Calculated properties

Task: estimate the r2SCAN result for wurtzite cadmium telluride (external pressure of 8 GPa) (remark: without LO-TO splitting).
Answer: highest-frequency Γ mode without LO–TO splitting 183 1/cm
Experiment gives CdTe (F-43m) at ambient pressure a highest zone-centre phonon of 141 cm⁻¹ (Raman scattering).

Q: What does PBEsol give for rhombohedral B5Bi2As2Sb (R3m) (remark: without LO-TO splitting)?
A: The highest-frequency Γ mode without LO–TO splitting is 666 1/cm.

Q: What does HSE06 give for tetragonal Al2GeS (I-42d) (biaxial ε∥ = -1.5%, (110) plane) (remark: without LO-TO splitting)?
A: The highest-frequency Γ mode without LO–TO splitting is 408 1/cm.

Q: What does HSE12s give for tetragonal Cs2PbCl2At2 (I4/mmm) (external pressure of 6 GPa) (remark: without LO-TO splitting)?
A: The highest-frequency Γ mode without LO–TO splitting is 226 1/cm.